DFT results

r²SCANh run on Ba4Nb2WO12 (R3m) finished: volume per atom = 14.2 Å3/atom
DFT-r2SCAN run on CrTi3Te6 (#12) finished: E_f = -0.74 eV per atom
DFT-r2SCAN run on Sc2GeN (#194) finished: E_f = -1.44 eV per atom
DFT-r2SCAN run on Y5Si3 (#193) finished: E_f = -0.79 eV per atom
r²SCAN, with a whole hole run on Cu3(OH)2F4 (#14) finished: absorption cross-section at the first O K-edge peak with a full core hole = 0.464 Mb, photon energy of the first O K-edge NEXAFS peak (FCH) = 531.14 eV, O K-edge energy at the first inflection point (full core hole) = 530.7 eV, O K-edge XANES main peak position with a full core hole = 537.8 eV
strained cells' stresses (r²SCAN) run on CdBe2Te3 (#9) finished: longitudinal modulus C_L as entered in AMSET = 89 GPa
r²SCAN+rVV10 run on ZnAl2GeN4 (#121) finished: ρ_calc = 4.77 g/cm^3, ΔE vs. competing phases = 9 meV atom⁻¹, cohesive energy = 5.08 eV per atom
DFT-r2SCAN run on CdIn3AsTe4 (#1) finished: total magnetic moment per atom = 0.00 μ_B/atom
AMSET without the carriers' screening of phonons (r²SCAN's bands fitted to HSE06's, with spin-orbit coupling) run on CdBeSe2 (I-42d), temperature: 600, bands: hse06, carriers: electrons, doping: 19 finished: thermoelectric power from AMSET for 10¹⁹ electrons/cm³ at 600 K = -186 uV/K, peak n-type thermoelectric power factor S²σ at 600 K from AMSET = 3.7 μW/(cm K²), maximum n-type power factor along the best axis at 600 K (AMSET) = 3.9 μW/(cm K²), thermoelectric power factor (PF) anisotropy ratio, best/worst axis, with electron doping optimised for the best axis (AMSET, T = 600 K) = 1.3, peak n-type ZT at 600 K with an assumed lattice thermal conductivity = 0.19
r²SCAN+rVV10 run on defect chalcopyrite zinc gallium selenide finished: maximum directional lattice thermal conductivity at 300 K from the Boltzmann transport equation with r2SCAN = 10.15 W/m-K
DFT-HSE06 run on zircon-type gadolinium vanadate, temperature: 300 (remark: without scattering by spins) finished: lattice thermal conductivity (LTC) along the highest-LTC direction, HSE06-BTE, 300 K = 8.94 W/m-K, directionally averaged lattice thermal conductivity κ_L of the isotopically pure crystal at 300 K from the HSE06 phonon BTE = 7.73 W/m-K, κ_lat (a axis, 300 K, HSE06 BTE) = 7.07 W/m-K, BTE-calculated LTC along the b axis at 300 K using HSE06 = 7.07 W/m-K, phonon thermal conductivity along c at 300 K from Boltzmann transport calculations with the HSE06 hybrid functional = 8.94 W/m-K; vs observed: thermal conductivity 8.5 W/(m K) (in the basal plane, 295 K, quasi-one-dimensional flash method), thermal conductivity 10.5 W/(m K) (along c, 295 K, quasi-one-dimensional flash method)
r²SCAN+rVV10 run on Y3Se2S (#71), (103) facet finished: work function = 2.62 eV